Computed values

compound & symmetry & case & experiment & theory & remark & result \\
\hline
C$_2$HfV$_2$ & Immm & - & - & DFT-HSE06 & - & density of states N(E) averaged over approximately E$_F$ ± 0.4 eV 0.270 states/eV per atom \\
Bi$_4$Sb$_2$Se$_3$ & P$\bar{3}$m1 & in the Bi$_4$As$_2$Se$_3$ lattice & - & rVV10 & - & calculated minimum vertical band gap 0.414 eV \\
VW & Pm$\bar{3}$m & 1/1 SL & - & MN15-L & - & calculated band-gap energy 0.00 eV \\
Cs2 Mg1 Pb1 Te4 & I$\bar{4}$2m, No. 121 & - & - & DFT-r2SCAN & - & cell volume per atom 40.8 Å^3/atom \\
PbV$_3$ & Cmcm & in the Ti$_3$Pb lattice & - & DFT-PBEsol & without LO-TO splitting & top zone-centre optical mode 267 cm^-1 \\
Fe$_2$Ni$_2$Tl & R$\bar{3}$m & - & - & DFT-PBEsol & - & bulk modulus B 158 GPa \\
AsCuZn & P6$_3$mc & under biaxial strain of +2.4% in the (11$\bar{2}$0) plane, other dimensions fixed & - & DFT-PBEsol & - & density of states N(E) averaged over approximately E$_F$ ± 0.2 eV 0.118 states/eV per atom; energy relative to the unstrained structure 10.01 meV per atom; direction-averaged in-plane stress σ$_{ip}$ (positive for tension) 3.606 GPa \\
AlAs$_3$Ga$_2$ & C222 & - & - & DFT-HSE06 & - & calculated minimum vertical band gap 1.782 eV \\
Co$_5$Ta$_3$ & Cmmm & - & - & DFT-r2SCAN & - & cell volume per atom 12.9 Å^3/atom \\
BaGaHgPd & R3m & - & - & PET-MAD-S 1.6 (machine-learned potential) & - & bulk modulus B 51 GPa \\
IrNb$_7$ & I4/mmm & - & - & DFT-HSE06 & - & calculated band-gap energy 0.00 eV \\
AlB$_3$N$_4$ & P$\bar{4}$3m & pressurized to 8 GPa & - & PET-OMat-S (machine-learned potential) & - & isotropic average of the lattice thermal conductivity tensor at room temperature 137.5 W/mK; mean phonon thermal conductivity κ$_{ph}$ at room temperature, excluding phonon-isotope scattering 145.4 W/mK \\
IrRh2 & P-3m1 & - & - & DFT-r2SCAN & - & room-temperature resistivity 5.4 micro-ohm cm \\
CuY3N & Pm-3m & - & - & DFT-PBEsol & - & cell volume per atom 20.6 Å^3/atom \\
NbSi$_8$W$_3$ & P4/mmm & - & - & PBEsol+DMFT & - & max. long-lived d moment (PM state) 0.083 Bohr magnetons; maximum short-time (τ = 0) d-shell moment 1.708 Bohr magnetons; quasiparticle mass renormalisation 1.027 \\
CaHe2HfF6 & Fm-3m & - & - & DFT-r2SCAN & - & cell volume per atom 15.4 Å^3/atom \\
AlN & Fm-3m & +2.4% biaxial strain in the (001) plane & unstrained AlN (P63mc): volume = 10.43 Å³/atom (diffraction) & WC & - & cell volume per atom 8.6 Å^3/atom \\
BaO$_6$PbS & P312 & - & - & DFT-r2SCAN & - & cell volume per atom 14.7 Å^3/atom \\
Al$_4$As$_3$P & Pm & - & - & optPBE-vdW & - & hole conductivity effective mass (directional harmonic mean) 0.311 m0 \\
LuIn3GaN5 & R3m & - & - & DFT-r2SCAN & without LO-TO splitting & top zone-centre optical mode 672 cm^-1 \\
InN$_4$ScY$_2$ & Cmmm & pressurized to 2 GPa & - & DD-RSH-CAM & - & calculated minimum vertical band gap 2.064 eV \\
Na$_8$O$_3$Se & Pm$\bar{3}$m & - & - & DFT (LDA) & - & calculated band-gap energy 1.53 eV \\
Al$_2$Fe$_7$ & P$\bar{3}$m1 & pressurized to 9 GPa & - & r2SCAN+rVV10 & - & density of states N(E) averaged over approximately E$_F$ ± 0.2 eV 0.486 states/eV per atom; spin polarization around the Fermi energy -32.49 %; largest single-site spin moment (m$_{max}$) 2.568 Bohr magnetons \\
LiSScTe & P3m1 & - & - & HISS & - & calculated band-gap energy 2.15 eV \\